{"formula": "monoclinic BaPd4Se6", "sg": "C2/m, No. 12", "xc": "DFT-r2SCAN", "volume [Å³ per atom]": 24.7}
{"formula": "Na2Bi2Al3F17", "sg": "C2/m", "xc": "r2SCAN+rVV10", "formation energy [eV per atom]": -3.31}
{"formula": "trigonal Np2P", "sg": "P-3m1, No. 164", "xc": "DFT-PBE", "volume [Å³ per atom]": 18.1}
{"formula": "orthorhombic CsCu2I3", "sg": "Cmcm, No. 63", "xc": "DFT-r2SCAN", "volume [Å³ per atom]": 35.7, "experiment": "volume 35.30 Å³/atom (diffraction)"}
{"formula": "pre-perovskite lead titanate", "xc": "DFT-r2SCAN", "magnetic moment [μB per atom]": 0.00}
{"formula": "rhombohedral Sr3TaAs3O", "sg": "R3m, No. 160", "xc": "DFT-PBE", "theoretical band gap [eV]": 0.17}
{"formula": "BaAuCd", "sg": "P63/mmc", "xc": "DFT-r2SCAN", "formation energy [eV per atom]": -0.61}
{"formula": "tetragonal Ti2CoH8", "sg": "I4/mmm, No. 139", "xc": "DFT-r2SCAN", "density [g/cm³]": 4.31, "energy above competing phases [meV/atom]": 198, "cohesive energy [eV/atom]": 3.08, "states at Fermi level [per eV per atom]": 0.22}
{"formula": "Pb6Te5I2", "sg": "P1", "xc": "DFT-PBEsol", "volume [Å³ per atom]": 36.2}
{"formula": "HgSO4", "sg": "Pmn21", "xc": "DFT-HSE06", "magnetic moment [μB per atom]": 0.00}
{"formula": "rhombohedral YFeO2", "sg": "R-3m, No. 166", "xc": "r2SCAN+U", "density [g/cm³]": 4.67, "energy above competing phases [meV/atom]": 218}
{"formula": "BI3", "sg": "P63/m", "xc": "r2SCAN+rVV10", "density [g/cm³]": 4.24, "cohesive energy [eV/atom]": 2.71, "experiment": "density 3.96 g/cm³ (298 K), cohesive energy 2.38 eV per atom (heats of formation)"}